DFT results

Task: estimate the G0W0@r2SCAN (with r2SCAN's spin-orbit coupling added) result for inverse spinel In2MgS4 (space group Imma).
Answer: calculated least direct gap by G0W0 with spin-orbit coupling 2.36 eV and calculated excess of the least direct gap over the band gap by G0W0 with spin-orbit coupling 0.02 eV

Task: estimate the r2SCAN result for the (11-1) surface of Zn2Cu4Sr (space group P21/c).
Answer: work function 2.8 eV

Q: What does Boltzmann equation in PET-OMat, on a structure that the potential relaxed and DFT didn't give for Ni2SiO4 (space group Fd-3m) (temperature: 300) (remark: without scattering by spins)?
A: The lattice thermal conductivity along b at 300 K by the Boltzmann equation in a learned potential is 24.67 W/(m K) and the lattice thermal conductivity along c at 300 K by the Boltzmann equation in a learned potential is 24.67 W/(m K).

Q: What does r2SCAN give for the (100) surface of PtSbAs (space group P213)?
A: The surface energy is 1.0 J/m².

Q: What does r2SCAN give for Be2B2O5 (space group Cm)?
A: The net moment is 0.0 μB per atom.

Task: estimate the Boltzmann equation in PET-MAD, on a structure that the potential relaxed and DFT didn't result for PbLaCuSe3 (space group Pnma) (temperature: 300).
Answer: mean width of the phonons, as a share of their frequency, at 300 K by the Boltzmann equation in a learned potential 9.09 %

Task: estimate the r2SCAN+rVV10 result for Mg2Zn5Al2O14H14Br4Cl2F4 (space group P1).
Answer: calculated Kane energy of the transition across the least direct gap 0.00 eV

Task: estimate the phonons alone in PBEsol, with the spins held in order, at 300 K result for Bi3RhMn (space group Cmmm).
Answer: phonon-limited mean free path of electrons at 300 K 4.5 nm and phonon-limited resistivity at 300 K 95.87 μΩ cm

Task: estimate the r2SCAN+rVV10 result for the (100) surface of InSb3O6 (space group P21/c).
Answer: surface energy 0.5 J/m²

Task: estimate the HSE06 result for orthorhombic CuGeO3 (space group Pmma).
Answer: calculated least direct gap 3.95 eV
Experiment gives CuGeO3 (dehydrated dioptase type, R-3) a band gap of 3.47 eV (powder, 300 K, UV-VIS reflectance).

Q: What does r2SCAN+rVV10 give for ordered Ga0.25Al0.75As (space group Pmn21)?
A: The calculated band gap is 1.7 eV.
Experimentally, Ga0.25Al0.75As (alloy, F-43m) has a band gap of 2.0 eV (300 K, indirect, Schottky barrier photoresponse).

Task: estimate the r2SCAN result for the (010) surface of Ti4C2N (space group Cmmm).
Answer: surface energy 2.1 J/m²